{"formula": "Rb2TeCl6", "sg": "I4/m", "case": "(101) surface, 11.8 Å film", "experimental value": "bulk Rb2TeCl6 (Fm-3m): optical gap 2.38 eV (300 K, diffuse reflectance)", "xc": "HSE06", "calculated bandgap [eV]": 3.6}
{"formula": "Ruddlesden-Popper Cd₂Rb₃Cl₇", "xc": "PBEsol", "calculated bandgap [eV]": 2.5}
{"formula": "tetragonal GaPdRuZr(100) surface", "sg": "I4̄m2", "case": "6.3-Å-thick slab", "xc": "HSEsol", "calculated bandgap [eV]": 0.0}
{"formula": "hexagonal SnAgLu", "sg": "P6₃mc", "xc": "HISS", "calculated bandgap [eV]": 0.0}